DFT results

Mg3ZnSeSTe2 (space group Pm), 2 + 2 superlattice by HSE06 -> formation energy from the elements -1.10 eV/atom
Au2Al (space group Pnma) by r2SCAN+SOC -> theoretical band-gap energy 0.00 eV [expt.: Au2Al (phase not stated): band gap 0 eV (metallic, no gap)]
Ga2AsSb (space group R-3m) by r²SCAN -> N(E) within ~0.4 eV of EF 0.425 states/eV per atom
BaSrMg2Co2Ga4 (space group P4/mmm), 2 + 2 superlattice by MACE-MPA-0 (machine-learned potential) -> formation energy from the elements -0.27 eV/atom
Sr2LiAgIn4Sn2 (space group Aem2), superlattice with 2/2 periodicity by HSE06 -> formation energy from the elements -0.43 eV/atom
Mn4Al2InGa (space group P4/mmm), superlattice with 1/1 periodicity by rVV10 -> c13 93.68 GPa, c33 154.7 GPa, c44 92.15 GPa, max. atomic spin moment ms 2.469 μB, magnetocrystalline anisotropy energy (positive for an easy axis) 0.162 meV/atom, magnetocrystalline anisotropy energy density (positive for an easy axis) 1.822 MJ/m³
fluorite-type SnO2 by optB88-vdW+U -> cell volume per atom 11.3 A^3/atom [expt.: SnO2 (P42/mnm): volume 11.92 Å³/atom (diffraction)]
MnPtSe4 (space group C2/m) by r2SCAN+rVV10 -> a 12.64 Å, unit-cell parameter b 3.672 Å, c-axis lattice parameter 6.311 Å, density 7.374 g/cm^3, mean distance to the closest neighbouring atom 2.505 Å, β angle of the conventional unit cell 119.5 deg
Mn5Co (space group Cmmm) by PBEsol (remark: doubtful) -> formation energy from the elements -0.04 eV/atom
Ir2Co3 (space group I4/mmm) by r²SCAN -> theoretical band-gap energy 0.00 eV
Co2ZnSi (space group P4/mmm) by r²SCAN -> N(E) within ~0.4 eV of EF 0.474 states/eV per atom
CrFeIr2 (space group Pmm2) by PBEsol -> cell volume per atom 12.3 A^3/atom
Zr2Nb2AlGa (space group P4mm), superlattice with 1/1 periodicity by PBEsol -> theoretical band-gap energy 0.00 eV
Ta3Nb3GaPt (space group R3), 1 + 1 superlattice by LDA (VWN) -> theoretical band-gap energy 0.00 eV
HfZrNi2Si2Ge2 (space group Pmm2), 1 + 1 superlattice by r²SCAN -> density 7.892 g/cm^3, mean distance to the closest neighbouring atom 2.509 Å, a 3.733 Å, unit-cell parameter b 3.734 Å, c-axis lattice parameter 8.884 Å, average bond length from Ge to its 4 closest atoms 2.505 Å
HfSiO4 (space group I41/amd) by r²SCAN -> cell volume per atom 10.7 A^3/atom [expt.: volume 10.73 Å³/atom (diffraction)]